According to DFT-r2SCAN, Cd3 Cu2 O5 [Immm, No. 71] (with the lattice vectors of Ca₃Cu₂O₅) has an average distance from each atom to its closest neighbor of 2.050 Å and an average Cd-site bond length (first coordination sphere) of 2.470 Å.
According to DFT (LDA), Cd2 Mg1 Te3 [Cc, No. 9] (+1% strain applied along the [010] axis) has a conduction-band effective mass of 0.09 mₑ.
According to DFT-PBEsol, Al1 Ba2 Co1 [R3m, No. 160] has a ρ_calc of 4.460 g cm⁻³, an average distance from each atom to its closest neighbor of 2.873 Å, a unit-cell edge length a of 4.241 Å and a mean distance d_avg of the 3 nearest atoms from the Co site of 2.449 Å.
According to DFT-PBEsol, Cu1 Mg1 Rh6 [C2/m, No. 12] has a mean distance d_avg of the 12 nearest atoms from the Cu site of 2.662 Å.
According to MACE-MPA-0+D3(BJ) (machine-learned potential), vanadium monotelluride [Cmcm, No. 63] ((001)-plane biaxial strain: +2%) has an E(ε) − E(0) of 5.883 meV atom⁻¹ and an average in-plane normal stress (+ tensile, − compressive) of 2.363 GPa.
At the DFT-PBEsol level, HfZr3P4 [P3m1] shows a volume per atom of 18.0 Å^3/atom.
According to DFT-r2SCAN, Ta2NbVC3 [Cm] has a ρ_calc of 10.76 g cm⁻³, an average distance from each atom to its closest neighbor of 2.107 Å, a unit-cell edge length a of 10.31 Å, a cell parameter along the b axis of 3.112 Å, a c-axis length of 5.325 Å and an angle β between the conventional lattice vectors a and c of 101.7 °.
According to DFT (LDA), Ru1 Si1 Ti1 [Pnma, No. 62] ((001)-plane biaxial strain: -4.5%) has a near-Fermi-level density of states (DOS, window half-width ≈ 0.4 eV) of 0.562 states/eV per atom.
At the WC level, Cu1 La1 Pb1 [P6₃mc, No. 186] shows a near-Fermi-level density of states (DOS, window half-width ≈ 0.2 eV) of 0.224 states/eV per atom.
In experiments on unstrained HfO2 (phase not stated), the refractive index is 1.95 (infrared). According to HSE06+BSE, HfO2 [Pmn21] (+3.38% shear strain between [100] and [010]) has a ground-state direct-exciton binding energy of 0.591 eV and an index of refraction at 589 nm (excitons included) of 2.235.
At the DFT (LDA) level, zirconium trisulfide [Cmcm, No. 63] (+1% strain applied along the [001] axis) shows a conduction-band effective mass of 0.72 mₑ.
According to DFT-r2SCAN, Ru3 Ti1 [Pm-3m, No. 221] (remark: doubtful) has a Hill-averaged shear modulus GH of 111.0 GPa, a Poisson's ratio (Voigt–Reuss–Hill average) of 0.318, a vL (polycrystal) of 6.316 km/s, a polycrystalline transverse sound velocity of 3.264 km/s and a Debye temperature ΘD from the average sound velocity of 451.5 K.
According to DFT-PBEsol, Al3 Ca3 Ge2 Nb1 O14 [P321, No. 150] (remark: doubtful) has a conduction-band effective mass of 1.87 mₑ.
At the r2SCANh level, Li2 Si1 Te4 Zn1 [I-42m, No. 121] shows a calculated bandgap energy of 1.81 eV.
At the SevenNet-l3i5 (machine-learned potential) level, Ca1 Mg2 Pt1 [Cmcm, No. 63] shows a volume per atom of 23.0 Å^3/atom.
At the PET-OMAD-S (machine-learned potential) level, Cl2 Li5 P1 S4 [Amm2, No. 38] (-3% strain applied along the [010] axis) shows a volume per atom of 17.8 Å^3/atom.
According to EV93, Fe6 Ga1 Ge1 [P-6m2, No. 187] has a near-Fermi-level density of states (DOS, window half-width ≈ 0.2 eV) of 0.591 states/eV per atom, a DOS spin polarization near EF of -26.59 % and a highest spin magnetic moment among all atomic sites of 2.344 μB.
At the DFT-PBEsol level, Al1 La1 Pd1 [C2/m, No. 12] shows a near-Fermi-level density of states (DOS, window half-width ≈ 0.2 eV) of 0.506 states/eV per atom, a Hill-averaged shear modulus GH of 32.84 GPa, an isotropic Young's modulus in the Voigt–Reuss–Hill (VRH) scheme of 85.87 GPa, a Poisson's ratio (Voigt–Reuss–Hill average) of 0.307, a vL (polycrystal) of 4.191 km/s and a polycrystalline transverse sound velocity of 2.210 km/s.
In the lab, unstrained MnCo2Si (Heusler, Fm-3m) shows an ordered moment of 3.57 μB (for Mn). According to TM, Heusler MnCo₂Si [Fm-3m, No. 225] ((001)-plane biaxial strain: +1.2%) has a near-Fermi-level density of states (DOS, window half-width ≈ 0.2 eV) of 0.316 states/eV per atom, an average vF of 4.959 10⁵ m/s, a DOS spin polarization near EF of 99.99 %, a highest spin magnetic moment among all atomic sites of 2.980 μB, an E(ε) − E(0) of 3.279 meV atom⁻¹ and an average in-plane normal stress (+ tensile, − compressive) of 4.251 GPa.
Measurements on unstrained Ge2 Mn2 Tm1 (I4/mmm) find an ordered moment of 6.63 μB (polycrystal, for Tm, 2 K, neutron powder diffraction). According to DFT-PBEsol, Ge2 Mn2 Tm1 [I4/mmm, No. 139] (biaxially strained by +3% in the (110) plane, cell otherwise fixed) has a DOS spin polarization near EF of -81.45 %, a highest spin magnetic moment among all atomic sites of 2.172 μB, an E(ε) − E(0) of 21.96 meV atom⁻¹ and an average in-plane normal stress (+ tensile, − compressive) of 6.820 GPa.
At the DFT-PBEsol level, Cr3 Mn4 Mo4 Si4 W1 [P-43m, No. 215] shows a ρ_calc of 8.864 g cm⁻³, an average distance from each atom to its closest neighbor of 2.495 Å, a unit-cell edge length a of 5.826 Å and a mean distance d_avg of the 14 nearest atoms from the Si site of 2.690 Å.
According to PET-OMat-S (machine-learned potential), Mo7Cu [I4/mmm] has a volume per atom of 15.4 Å^3/atom.
According to DFT-r2SCAN, Hf2Zr2TiO10 [R3m] has a volume per atom of 10.5 Å^3/atom.
According to rev-vdW-DF2, Ge2 Mn1 Te4 [R-3m, No. 166] ((0001)-plane biaxial strain: +1.5%) has a net magnetic moment μ of 0.45 μB/atom.
According to HSEsol, PtAg2Au2 [Cm] (on the lattice of PtCd2Ag2) has a calculated bandgap energy of 0.00 eV.
According to DFT-r2SCAN, Ag1 I4 Ni1 [C2, No. 5] (under +3% shear between [010] and [100]) has a highest spin magnetic moment among all atomic sites of 1.384 μB.
According to DD-RSH-CAM, Ba2 I6 Sr1 [P-62m, No. 189] has a calculated smallest direct gap of 4.474 eV.
According to DFT-PBEsol, Fe2Ni12InGa [I4/mmm] has a heat of formation of -0.13 eV atom⁻¹.
According to DFT-HSE06, TaAu3 [Pmmn] has a heat of formation of 0.00 eV atom⁻¹.
According to PET-OMat-S (machine-learned potential), B1 N1 Ti2 [Cmcm, No. 63] (+1.5% strain applied along the [010] axis) has an E(ε) − E(0) of 2.319 meV atom⁻¹ and a uniaxial stress (tension positive) of 4.769 GPa.
According to rev-vdW-DF2, Hf2ZrSnS8 [P1] (at 0.5 GPa) has a calculated bandgap energy of 0.44 eV.
At the DFT-HSE06 level, Br1 I2 Pt1 [C2/c, No. 15] (biaxially strained by +2% in the (001) plane, cell otherwise fixed) shows an average distance from each atom to its closest neighbor of 2.537 Å, a minimum first-shell coordination distance d_min of I of 2.610 Å and a maximum distance from I to its first-shell neighbors of 3.542 Å.